DFT results

MACE-MPA-0 (machine-learned potential) gives intermetallic HfZr3Co4 (No. 47) a lowest q = 0 optical phonon frequency ν_opt (minus sign if imaginary) of 53.42 cm⁻¹.
DFT-r2SCAN gives CsAgC2 (cesium silver carbide) (No. 131) a crystallographic density D_x of 3.633 g cm⁻³, an average nearest-neighbor distance of 1.994 angstrom, an a-axis lattice constant of 5.273 angstrom, a lattice parameter c of 8.708 angstrom and a mean distance d_avg of the 2 nearest atoms from the Ag site of 2.015 angstrom. As measured, it has a = 5.247 Å.
DFT-r2SCAN predicts that Ba2ScMoO6 (barium scandium molybdenum oxide) (No. 225) has a density of states N(E) averaged over approximately E_F ± 0.2 eV of 0.313 states/eV per atom.
PET-OMat-S (machine-learned potential) gives Hf3PdCoNiAl3 (No. 174) a lowest q = 0 optical phonon frequency ν_opt (minus sign if imaginary) of 93.15 cm⁻¹.